## Hf2CrIn in P4/mmm, +1.6% strain applied along the [100] axis
DFT-PBEsol results
calculated bandgap: 0.00 eV

## GaAl3P2Bi2 in R3m, +1.5% biaxial strain in the (0001) plane, other dimensions held
SG4 results
calculated bandgap: 0.00 eV

## InAlPAs in P3m1, -4.5% strain applied along the [1-100] axis
DSH results
calculated bandgap: 1.78 eV

## ScCo2Sn in Fm-3m
LDA (VWN) results
calculated bandgap: 0.00 eV

## HgPbS in P3m1
DFT-HSE06 results
calculated bandgap: 0.35 eV

## InGaPAs in Pmm2
DFT-PBEsol results
calculated bandgap: 0.26 eV

## Al8P5Sb3 in Pm
DFT-HSE06 results
calculated bandgap: 1.06 eV

## PbMg4Te3Se2 in C2/m
DFT-HSE06 results
calculated bandgap: 1.59 eV

## InAlP2 in R3m
DFT-HSE06 results
calculated bandgap: 1.94 eV
experiment: In0.5Al0.5P (zincblende random alloy, F-43m): smallest direct gap 2.6 eV (film, low-temperature optical absorption)

## InAlPSb in P2221, in the unit cell of InAlAsSb
DFT-HSE06 results
calculated bandgap: 0.80 eV

## Sc2TiGa in P4/mmm, in the unit cell of Sc2HfGa
PBEsol+DMFT results
calculated bandgap: 0.00 eV

## MgC2 in C2/m
DD-r2SCANH results
calculated bandgap: 4.57 eV

## Fr2TlGaCl6 in Fm-3m, on the lattice of Fr2TlInCl6
PBE0-1/3 results
calculated bandgap: 5.19 eV

## Sc2FePd in P4/mmm
r2SCAN+SOC results
calculated bandgap: 0.00 eV

## InAl2P2Sb in Imm2
PBE0-1/3 results
calculated bandgap: 2.10 eV

## Ti2Co in I4/mcm, in the unit cell of Zr2Co
DFT-HSE06 results
calculated bandgap: 0.00 eV
experiment: unstrained Ti2Co (Fd-3m): band gap 0 eV (a metal, no gap)

## Hf2RuN3 in Immm
HSE03+SOC results
calculated bandgap: 0.00 eV

## Sc2InAlN4 in P4mm
DFT-PBEsol results
remark: doubtful: the gap is so narrow that the bands may be crossed or inverted
calculated bandgap: 0.13 eV

## Ti2CoAl3 in P4/mmm
HISS results
calculated bandgap: 0.00 eV

## MgCd4Se5 in R3m
HISS results
calculated bandgap: 2.15 eV

## Zr2ZnGa5 in Cmmm
DFT-HSE06 results
calculated bandgap: 0.00 eV

## Zr2AgCu in P4mm
TM results
remark: doubtful: the cell isn't fully relaxed
calculated bandgap: 0.00 eV

## Ta6MoRh in Cmmm
HISS results
calculated bandgap: 0.00 eV

## Sc2Ga2AlN5 in R3m, on the lattice of In2Ga2AlN5
r2SCAN+rVV10 results
calculated bandgap: 2.65 eV

## Al2CS in P-4m2
DFT-HSE06 results
calculated bandgap: 1.20 eV

## InAlSTe in Pm, +1% biaxial strain in the (001) plane, other dimensions held
r2SCAN0 results
calculated bandgap: 2.07 eV

## CaGeTe2 in R-3m, at a pressure of 2 GPa
r2SCAN0 results
calculated bandgap: 2.75 eV

## BeCd2ZnS4 in R3m
HISS results
calculated bandgap: 3.07 eV

## CdHgIn2F10 in P-1, on the lattice of ZnHgIn2F10
DFT-PBEsol results
calculated bandgap: 2.20 eV

## TiGe2O6 in P-31m
DFT-PBEsol results
calculated bandgap: 2.14 eV

## Hf2TiAl in P4/mmm
HISS results
calculated bandgap: 0.00 eV

## In2S2BrI in Cm
LDA+SOC results
calculated bandgap: 1.27 eV